Calculated properties

Sr2US4 (Pbam) was studied in r²SCAN+rVV10, where its cell volume per atom equals 26.6 A^3/atom. Within r2SCAN, MgAg2Sn (P4/mmm) is found to have a cell volume per atom of 19.7 A^3/atom. Within r2SCAN, BaMg2AgIn (I4mm) is found to have a cell volume per atom of 28.4 A^3/atom. Within r²SCAN+U+rVV10, LiTl2MnBr6 (P21/c) is found to have a cell volume per atom of 28.0 A^3/atom. Mn2NbV3O12 (Pm) was studied in r²SCAN+U, where its cell volume per atom equals 11.7 A^3/atom. In the lab, KNiGa2(PO4)3·2H2O (C2/c) shows a volume of 11.28 Å³/atom (150 K, diffraction). KNiGa2(PO4)3·2H2O (C2/c) was studied in r²SCAN+U, where its cell volume per atom equals 11.3 A^3/atom. CsLiY2Te4 (Cmcm) was studied in r²SCAN+rVV10, where its cell volume per atom equals 33.8 A^3/atom. Y3Mg3Ag2Zn (P-62m) was studied in r2SCAN, where its cell volume per atom equals 23.2 A^3/atom. Pr4O3I4 (Pmm2) was studied in r²SCAN+rVV10, where its cell volume per atom equals 27.8 A^3/atom. Within r2SCAN, Sc6Rh5Ag (Immm) is found to have a cell volume per atom of 17.1 A^3/atom. Within r²SCAN+rVV10, SrZrBi2 (R-3m) is found to have a cell volume per atom of 31.7 A^3/atom. Within r²SCAN+U, SrYCoO4 (P1) is found to have a cell volume per atom of 11.9 A^3/atom. Within r2SCAN, Sr2MgPt (Cmcm) is found to have a cell volume per atom of 31.4 A^3/atom. Within r²SCAN+rVV10, Y6As5 (C2/m) is found to have a cell volume per atom of 26.0 A^3/atom. V5W2Fe (I4/mmm) was studied in r2SCAN, where its cell volume per atom equals 13.7 A^3/atom. ZrAu4Ga2 (R-3m) was studied in r2SCAN, where its cell volume per atom equals 18.5 A^3/atom.